Simulation summary

Calculations on ordered Ge<sub>0.125</sub>Si<sub>0.875</sub> (P-43m) with r2SCAN meta-GGA yield a formation energy of 0.00 eV/atom.
Calculations on V<sub>6</sub>PdGa (Pm-3) with r2SCAN meta-GGA yield a largest atomic moment of 0.84 μB, a magnetisation of 0.00 T, a size of the spin polarisation at Fermi level of 0.00 % and a lead of parallel spins over the best other order of -14 meV per magnetic atom.
With r2SCAN meta-GGA, we obtain for Ti<sub>4</sub>In<sub>2</sub>C (I4<sub>1</sub>/amd) a net magnetic moment of 0.20 μB/atom.
With r²SCAN+rVV10, we obtain for Hg<sub>8</sub>Cd<sub>3</sub>PtTe<sub>8</sub>S<sub>4</sub> (Cm) a density of 7.46 g/cm³, an energy above competing phases of 124 meV/atom and a cohesive energy of 2.24 eV/atom.
Calculations on S at an interstitial site (S<sub>i</sub>) in ordered TiGe<sub>0.75</sub>Si<sub>0.25</sub> (P2<sub>1</sub>/m) with r2SCAN meta-GGA yield a binding energy of one added S atom of -2.36 eV, a volume that one added S atom takes up of 19.0 Å³ and a change of the cell's net moment with one S atom added of 0.00 μB.
With HSE06 hybrid DFT, we obtain for chalcopyrite ZnSiAs<sub>2</sub> (I-42d) a calculated band gap of 1.78 eV. In the lab, it shows a band gap of 1.7 eV.
With r²SCAN+rVV10, we obtain for LiAl<sub>5</sub>(10-12) surface (P6/mmm) a work function of 4.23 eV.
Calculations on Zn on Ga's site in wurtzite GaN (P63mc) with the study of a defect (r²SCAN, against HSE06's band edges, with one trapped carrier's self-interaction removed) yield a defect's formation energy in mid-gap, under the growth that favours it of 1.57 eV.